Simulation summary

| Crystal | Space group | Case | measured | Functional | Remark | Result |
|---|---|---|---|---|---|---|
| Rh | Fm-3m | - | - | N12-SX | - | N(E) within ~0.2 eV of E_F 0.756 states/eV per atom; mean carrier speed at the Fermi energy 9.209 10⁵ m/s |
| C16H6F4N2O2 | P21/c | - | - | r2SCAN+D3(BJ) | without LO-TO splitting | ω_max(Γ) 3454 cm-1 |
| Zn2Hg5Te7 | R-3m | - | - | PET-OMat-S (machine-learned potential) | without LO-TO splitting | ω_max(Γ) 110 cm-1 |
| ZrSn2Se4Te2 | P-3m1 | - | - | HSE06+D3(BJ) | doubtful: it includes the strain energy of another functional's geometry | E_form -0.66 eV atom⁻¹ |
| SnPb2ZnS4 | C2/m | - | - | r2SCAN | doubtful: it relaxed to a cell whose proportions differ from the given one's by over 8%; without LO-TO splitting | ω_max(Γ) 384 cm-1 |
| W2SrO6 | P-31m | - | - | PBEsol | - | lowest optical phonon frequency at Γ (imaginary shown as negative) -117.4 cm-1; reflectivity at 589 nm 8.247 %; real part of the complex refractive index at 589 nm 1.806; k (589 nm) 0.005; real part of the complex refractive index at 193 nm 1.847; k (193 nm) 0.825 |
| C2H5N3O3 | Cc | - | volume = 8.42 Å³/atom (77 K, diffraction) | PET-OMAD-S+D3(BJ) (machine-learned potential) | - | volume per atom 8.1 A^3/atom |
| CuLaSO | R3m | - | CuLaSO (P4/nmm): density = 6.14 g/cm³ (measured density) | PBEsol | - | cell length a 4.014 Å; c 18.95 Å; volumetric mass density 4.719 g/cm³; mean nearest-neighbour (NN) spacing 2.038 Å |
| SnV2HfS8 | P2/m | ferromagnetically ordered | - | rVV10 | - | N(E) within ~0.4 eV of E_F 0.534 states/eV per atom; degree of spin polarisation around E_F 67.83 %; maximum site-projected spin moment 1.093 μ_B |
| MgSr2H6 | P-3m1 | +2% uniaxial deformation along [11-20], cell otherwise fixed | - | HSE06 | - | calculated energy gap 3.63 eV |
| Na2H16SO12 | P-1 | - | - | DD-RSH-CAM | - | calculated energy gap 10.74 eV |
| AlCo2Nd2 | Immm | at 5 GPa | - | PBEsol | - | magnetization M 1.19 μB per atom |
| Cs2MnCl4 | I4/mmm | - | - | MACE-MPA-0 (machine-learned potential) | not the ground state | c44 3.19 GPa; Poisson's ratio from the Hill-averaged bulk and shear moduli 0.332; polycrystalline longitudinal sound velocity 2.824 km/s; polycrystalline shear wave velocity 1.418 km/s; θ_D from the mean sound velocity 147.9 K |
| MgCa5Te5S | Cm | +1.5% (100) biaxial strain, out-of-plane dimension fixed | - | PBEsol | doubtful | effective mass of electrons 0.38 mₑ |
| rock-salt HgSe | - | - | HgSe (F-43m): band gap = 0.0 eV (zero-gap material) | vdW-DF3-opt1 | - | calculated energy gap 0.00 eV |
| Al2MgGeO6 | R-3 | - | - | PBEsol | - | real part of the complex refractive index at 193 nm 1.984; k (193 nm) 0.408; zero-frequency electronic refractive index (directional average) 1.783; optical anisotropy Δn (n_e − n_o) -0.154 |
| Ru3Mo2 | P3m1 | at 4 GPa | - | PBEsol | - | calculated energy gap 0.00 eV |
| Ga5N2PSb2 | R3m | at 10 GPa | - | r2SCAN | - | volumetric mass density 6.522 g/cm³; mean nearest-neighbour (NN) spacing 2.194 Å; shortest center-to-vertex distance in the P coordination polyhedron 2.299 Å; distance from phosphorus to the furthest atom in its first coordination sphere 2.458 Å; relative volume change -15.50 % |
| GeNS3 | R-3 | - | - | rev-vdW-DF2 | - | E_form 0.19 eV atom⁻¹ |
| TiMoSiC3 | P3m1 | - | - | HSE06 | - | calculated energy gap 0.00 eV |
| TiSi2O6 | C222 | - | - | SCAN | - | directionally averaged hole effective mass (harmonic mean) 2.099 mₑ |
| SnMg2S4 | I-42m | - | - | PBEsol | - | θ_D from the mean sound velocity 234.2 K |
| Al5Ni2Ta | I4/mmm | - | - | HISS | - | calculated energy gap 0.00 eV |
| pyrochlore Sn2Bi2O7 | Fd-3m | biaxial ε_∥ = -2%, (110) plane | - | HSE06 | - | calculated min. direct gap 4.173 eV; elastic strain energy 11.03 meV atom⁻¹; average in-plane stress (tensile positive) -6.409 GPa |
| InCd2LiSe4 | I-42m | - | - | r2SCAN | - | volume per atom 27.6 A^3/atom |
| Al2Ca2Te5 | P-3m1 | biaxial ε_∥ = +1.6%, (0001) plane | - | HSE03 | - | calculated min. direct gap 0.776 eV |
| Si6H14O5 | C2 | at 3 GPa | - | HSE06+D3 | - | effective mass of electrons 1.08 mₑ |
| C5N4 | R3c | +3% biaxial strain in the (11-20) plane | - | mTASK | doubtful | effective mass of electrons 3.52 mₑ |
| Fe3B | Pnma | uniaxial [001] strain of +0.5% | - | HSE06 | - | magnetization M 1.98 μB per atom |
| Hg6Se4TeS | C222 | - | - | SevenNet-l3i5 (machine-learned potential) | - | G_VRH 12.06 GPa; E_Hill 32.99 GPa; Poisson's ratio from the Hill-averaged bulk and shear moduli 0.368; polycrystalline longitudinal sound velocity 2.782 km/s; polycrystalline shear wave velocity 1.271 km/s; θ_D from the mean sound velocity 135.6 K |
| Ag8InSn2 | C2/m | - | - | HSE03 | - | volume per atom 19.4 A^3/atom |
| Pd8Li | I4/mmm | on the lattice of Pd8Cu | - | HSE06 | - | N(E) within ~0.2 eV of E_F 0.831 states/eV per atom |